Calculated properties

cubic cadmium difluoride, (111) facet, 15.9 Å thick; HSE06@PBE; ionization energy: 10.0 eV; vs experiment: CdF2 (Fm-3m): ionisation energy 11.7 eV (photoemission threshold, UPS)
monoclinic NaO$_3$Cl (P2$_1$/m, No. 11), (001) facet, 18.7 Å thick; PBE; ionization energy: 6.7 eV
diamond cubic Si (Fd-3m), (001) surface, 9.5 Å film, hydrogen-capped; HSE06@PBE; ionization energy: 5.5 eV
cubic cadmium(II) selenide (F$\bar{4}$3m, No. 216), (110) facet, 6.6 Å thick; WC; ionization energy: 5.7 eV; vs experiment: CdSe (phase not stated): ionisation energy 6.62 eV (single crystal, (110) face, 1x1 surface)
monoclinic GaAlS$_3$ (C2/m, No. 12), (001) facet, 20.6 Å thick; LDA; ionization energy: 6.5 eV
rhombohedral AgGaSbCl (R3m, No. 160), (11$\bar{2}$0) facet, 8.7 Å thick; PBE; ionization energy: 5.2 eV
yttrium monoaluminate (YAlO$_3$), (11$\bar{2}$0) slab, around 8 Å in thickness, indices relative to the ordered structure's axes; HSE06@PBE; ionization energy: 7.7 eV
monoclinic Ga$_3$PAsSb (Cm, No. 8), (010) facet, 8.2 Å thick; PBE0@PBE; ionization energy: 5.6 eV
magnesium monoxide (MgO), (110) facet, 8.9 Å thick; LDA; ionization energy: 5.0 eV; vs experiment: MgO (Fm-3m): ionisation energy 6.7 eV (MIES)
InGaAl2N4 (I-4), (100) surface, 11.5 Å film; PBE; ionization energy: 4.7 eV
SnGeSe2 (Pmc21), sheet, 1 layer; PBE (remark: doubtful); ionization energy: 4.3 eV
As2Te3, sheet; AM05; ionization energy: 4.7 eV
monoclinic copper germanium selenide (Cu$_2$GeSe$_3$) (Cc, No. 9), (010) facet, 17.6 Å thick; PBEsol; ionization energy: 4.9 eV
rhombohedral Ba$_2$ScTaS$_6$ (R$\bar{3}$, No. 148), (11$\bar{2}$0) facet, 10.6 Å thick; PBE; ionization energy: 5.8 eV
ScAlN$_2$, (11$\bar{2}$0) slab, ~9 Å thick ({110} of the parent cubic lattice), outermost Al replaced by Ga; PW91; ionization energy: 3.7 eV
SnSi2 (I-4m2), (100) surface, 8.2 Å film, hydrogen-capped; PBE0@PBE; ionization energy: 5.1 eV
Ga$_2$TeSe, two-dimensional crystal; PBEsol; ionization energy: 5.5 eV
monoclinic TaNbO$_5$ (Cm, No. 8), (010) facet, 7.7 Å thick; PBE; ionization energy: 6.5 eV
rhombohedral GeSb$_2$Se$_4$ (R3m, No. 160), two-dimensional crystal, 1 layer thick; HSEsol (remark: doubtful); ionization energy: 5.9 eV
rocksalt lithium chloride (Fm$\bar{3}$m, No. 225), (001) facet, 10.2 Å thick; LDA; ionization energy: 7.5 eV
stishovite (silicon(IV) oxide) (P4$_2$/mnm, No. 136), (101) facet, 4.5 Å thick; PBEsol; ionization energy: 7.6 eV; vs experiment: SiO2 (amorphous): ionisation energy 9.4 eV
tetragonal AlGaN$_2$ (P$\bar{4}$m2, No. 115), (100) facet, 7.9 Å thick; PBE0; ionization energy: 6.6 eV
gallium monophosphide (GaP), (110) facet, 9.6 Å thick; PBE+D3; ionization energy: 5.3 eV; vs experiment: ionisation energy 6.01 eV ((110) face)
monoclinic WMoTe$_4$ (Cm, No. 8), two-dimensional crystal, 2L; rev-vdW-DF2 (remark: doubtful); ionization energy: 5.0 eV
trigonal Sr$_2$H$_3$I (P$\bar{3}$m1, No. 164), (11$\bar{2}$0) facet, 10.6 Å thick; HSE06; ionization energy: 4.1 eV
LiGaS2 (Pna21), (100) surface, 6.5 Å film; PBEsol; ionization energy: 6.0 eV
rhombohedral SnBiInTe$_4$ (R3m, No. 160), two-dimensional crystal, 1 layer thick; r2SCAN (remark: doubtful); ionization energy: 4.9 eV
phenacite-type trigermanium tetranitride, (0001) facet, 4.7 Å thick; HSE06@PBE; ionization energy: 6.9 eV
hexagonal zinc telluride (P6$_3$mc, No. 186), (11$\bar{2}$0) facet, 4.4 Å thick; HSE06@PBE; ionization energy: 6.2 eV; vs experiment: ZnTe (phase not stated): ionisation energy 5.76 eV (photothreshold)
orthorhombic Si$_2$CGe (Pmc2$_1$, No. 26), (110) facet, 6.0 Å thick; PBE+D3; ionization energy: 4.8 eV
monoclinic Ga$_3$Se$_2$S (Cm, No. 8), two-dimensional crystal, 1 layer thick; LDA (remark: doubtful); ionization energy: 6.1 eV
cubic sodium tetraselenoantimonate (I$\bar{4}$3m, No. 217), (001) facet, 14.8 Å thick; r²SCAN+D4; ionization energy: 6.0 eV